Simulation summary

formula & space group & measured & theory & result \\
\hline
B1 barium monosulfide & - & formation enthalpy -460 kJ/mol, or -2.38 eV/atom (298 K) & PBE & heat of formation -2.13 eV per atom \\
antifluorite dilithium sulfide & Fm-3m, no. 225 & formation enthalpy -441.4 kJ/mol (298 K) & BEEF-vdW, with its ensemble's spread & heat of formation -1.41 eV per atom \\
monoclinic chromic chloride & C2/m, no. 12 & a = 5.959, b = 10.321, c = 6.114 Å (monoclinic layered, 298 K, single crystal diffraction, on the paper's own axes) & vdW-DF-cx & a 5.946 Å; cell length b 10.297 Å; c-axis lattice parameter 6.153 Å; β angle 108.15 ° \\
ilmenite NiTiO3 & R-3 & ordered moment 2.2 μB (trigonal, for Ni, 4.2 K) & BLYP & spin magnetic moment μ_S on the nickel atom 1.51 μB \\
cubic cobalt triantimonide & Im-3, no. 204 & a = 9.037 Å & r²SCAN-L & a 9.111 Å \\
spinel cadmium thioindate & - & smallest direct gap 2.5 eV (300 K, reflectivity) & HSE06 & calculated smallest direct band-gap energy E_g,dir 2.39 eV \\
orthorhombic sodium trifluoromanganate & Pnma, no. 62 & volume 12.76 Å³/atom (diffraction) & PBE & volume per atom 13.2 Å3/atom \\
CsCl-type thallium monobromide & - & zone-centre TO phonon 43 cm⁻¹ (table mostly at 300 K) & PET-MAD, harmonic, on a structure that the potential relaxed and DFT didn't & zone-center TO phonon frequency 31.3 cm-1 \\